Calculated properties

Formula & Space group & System & Theory & Remark & Result & experimental value \\
\hline
TiTaSi2 & #47 & - & DFT-PBE & - & density of states within about 0.2 eV of the Fermi level 0.538 states/eV per atom; mean Fermi velocity 5.322 10⁵ m/s & - \\
Sn4S5Se3 & P3m1 & +3% biaxial strain in the (0001) plane & HSE03 & - & computed smallest direct gap 1.231 eV & unstrained SnS1.25Se0.75 (alloy, P-3m1): optical gap 1.71 eV (300 K, piezoreflectance) \\
Hf2HF & #115 & external pressure of 6 GPa & DFT-PBEsol & - & density of states within about 0.2 eV of the Fermi level 0.484 states/eV per atom; mean Fermi velocity 3.366 10⁵ m/s & - \\
ScGe2InTe5 & #156 & biaxial ε_∥ = +1%, (0001) plane & rVV10 & - & density of states at the Fermi level 0.113 states/eV per atom; energy relative to the unstrained cell 1.299 meV/atom; mean in-plane stress, positive in tension 0.715 GPa & - \\
InAlO3 & #194 & (10-10) in-plane biaxial strain of +2%, no out-of-plane cell relaxation & HSE06@PBE & - & computed smallest direct gap 3.745 eV & - \\
Ga3Al4PAs6 & #8 & biaxial ε_∥ = +2%, (100) plane & HSE06@PBE & - & computed smallest direct gap 1.519 eV & - \\
AlSnTe2 & #123 & - & DFT-PBEsol & without LO-TO splitting & top optical phonon 114 cm-1 & - \\
LiVO2 & #166 & -1% axial strain in the [0001] direction & DFT-PBEsol & without LO-TO splitting & top optical phonon 615 cm-1 & - \\